Calculated properties

Measurements on TiO2 (rutile, P42/mnm) find a density of 4.25 g/cm³ (synthetic) and a cohesive energy of 6.6 eV per atom. With r2SCAN, we obtain for titania (P41212) a density of 3.64 g/cm³ and a cohesive energy of 6.59 eV/atom.
In the lab, YCo5 (P6/mmm) shows an ordered moment of 1.72 μB (for Co, polarized neutron diffraction) and a saturation magnetisation of 1.06 T (CaCu5 type, 298 K, spontaneous polarisation Js). Calculations on YCo5 (P6/mmm) with r2SCAN yield a largest atomic moment of 1.86 μB, a magnetisation of 1.12 T and a size of the spin polarisation at Fermi level of 80 %.
With HSE06, we obtain for V3O2(BO3) (P21212) a net magnetic moment of 0.00 μB per atom.
Experimentally, LiBr (Fm-3m) has a bulk modulus of 23.8 GPa. With r²SCAN+rVV10, we obtain for zinc-blende lithium bromide a bulk modulus of 22 GPa.
Measurements on ZrO2 (phase not stated) find an electronic permittivity of 4.8 (refractive index squared). With r2SCAN, we obtain for anatase-type ZrO2 (I41/amd) an electronic permittivity by r2SCAN of 4.12.
Calculations on a neutral B vacancy in LiBN (Immm) with r²SCAN+rVV10 yield a change of the net moment by a vacancy of 0.00 μB.
With r2SCAN, we obtain for WP3 (Pnma) a net magnetic moment of 0.00 μB per atom.
Calculations on LaCoAl (P4/nmm) with r2SCAN yield a formation energy of -0.31 eV per atom.